First-principles data

compound  symmetry  system  theory  remark  result  measured
Tl3V5O14  P31m  -  DFT-HSE06  -  calculated least direct gap 2.94 eV; calculated band gap with spin-orbit coupling 2.90 eV  -
Ag2HgGeSe4  I-42m, tetragonal  -  DFT-HSE06  -  calculated least direct gap 0.51 eV  -
Ba6VO8  Fm-3m, cubic  -  DFT-HSE06  -  calculated least direct gap 2.41 eV  -
CsDyHgTe3  Cmcm  -  HSE06+D3  4f levels left out  calculated least direct gap 1.69 eV; calculated band gap with spin-orbit coupling 1.46 eV  -
scheelite-type barium molybdate(VI)  -  -  r2SCAN+U+rVV10  -  calculated least direct gap 4.51 eV  optical gap = 4.47 eV (scheelite, powder, ball-milled 30 min at 850 rpm, crystallite size 27 nm, UV-Vis absorption)
SrZrN2  R-3m, rhombohedral  -  DFT-HSE06  -  calculated least direct gap 1.73 eV; calculated band gap with spin-orbit coupling 1.15 eV  -
La2Ti2SiO9  C2/m, monoclinic  -  DFT-HSE06  -  calculated least direct gap 4.27 eV; calculated band gap with spin-orbit coupling 4.25 eV  -
SnNb(PO4)3  R3  no spin  r2SCANh  -  calculated least direct gap 4.65 eV; density 3.45 g/cm³  -
AgIn2AsS2  I-4m2, tetragonal  -  DFT-HSE06  -  calculated least direct gap 0.80 eV; calculated band gap with spin-orbit coupling 0.76 eV  -
BaMg2Ga2N4  P4/m, tetragonal  -  DFT-HSE06  -  calculated least direct gap 2.89 eV  -
LaCd3As3  Ama2, orthorhombic  -  DFT-HSE06  -  calculated least direct gap 0.96 eV  -
LiCuO  I4/mmm  -  DFT-HSE06  -  calculated least direct gap 2.99 eV  -
CuV3O8  C2/m  -  DFT-HSE06  -  calculated least direct gap 2.60 eV  -
MgCdZn2Se4  I-42m, tetragonal  -  r2SCAN+rVV10  -  calculated least direct gap 1.91 eV  -
ferroelectric orthorhombic zirconium(IV) oxide  -  -  DFT-r2SCAN  -  calculated least direct gap 4.51 eV  ZrO2 (monoclinic, P21/c): smallest direct gap = 5.3 eV (electron energy loss spectroscopy)
Ba2VO4  P21/c, monoclinic  -  DFT-HSE06  -  calculated least direct gap 2.57 eV; density 5.32 g/cm³; energy above competing phases -26 meV/atom  -
olivine-type Ca2SnS4  -  -  DFT-HSE06  -  calculated least direct gap 3.44 eV; calculated band gap with spin-orbit coupling 3.42 eV  Ca2SnS4 (orthorhombic): band gap = 2.32 eV
thorium tellurite (Th(TeO3)2)  P21/c, monoclinic  -  DFT-HSE06  -  calculated least direct gap 5.06 eV  -
In2O2(TeO3)  P21/c, monoclinic  -  DFT-HSE06  -  calculated least direct gap 4.12 eV; calculated band gap with spin-orbit coupling 4.07 eV  -
stannite Cu2CdSnS4  I-42m  -  r2SCAN+rVV10  -  calculated least direct gap 0.28 eV; calculated band gap with spin-orbit coupling 0.26 eV  band gap = 1.37 eV
K2Cu2HfSe4  C2/m, monoclinic  -  DFT-HSE06  -  calculated least direct gap 0.66 eV; calculated band gap with spin-orbit coupling 0.65 eV  -
CsTaWO6  Ima2, orthorhombic  -  DFT-HSE06  -  calculated least direct gap 4.80 eV  -
AgIn3As2Te2  P-4m2, tetragonal  -  DFT-HSE06  -  calculated least direct gap 0.42 eV  -
YInO3  P63cm  -  DFT-HSE06  -  calculated least direct gap 3.87 eV  -
AgHg2GaTe4  I-4, tetragonal  -  DFT-HSE06  -  calculated least direct gap 0.51 eV  -
ordered CdTe0.8Se0.2  P3m1, trigonal  -  DFT-HSE06  -  calculated least direct gap 1.15 eV; calculated band gap with spin-orbit coupling 0.85 eV  CdTe0.8Se0.2 (alloy, F-43m): band gap = 1.43 eV (photoluminescence)
Ca2Cu2HfS5  C2/m, monoclinic  -  DFT-HSE06  -  calculated least direct gap 1.35 eV; density 4.63 g/cm³; energy above competing phases 27 meV/atom  -
tetragonal zircon BiVO4  I41/amd  -  DFT-HSE06  -  calculated least direct gap 3.87 eV; density 6.28 g/cm³; energy above competing phases -62 meV/atom  density = 6.25 g/cm³ (dreyerite, X-ray)
Bi3SbTe6  R-3m  -  DFT-HSE06  -  calculated least direct gap 0.71 eV; calculated band gap with spin-orbit coupling 0.10 eV  -
GeMo4S8  F-43m, cubic  -  DFT-HSE06  -  calculated least direct gap 1.09 eV  -
HfTiO4  P21212  -  DFT-HSE06  -  calculated least direct gap 4.37 eV  -
rocksalt-derived Mg2NbN3  C2/m, monoclinic  -  DFT-HSE06  -  calculated least direct gap 2.17 eV  -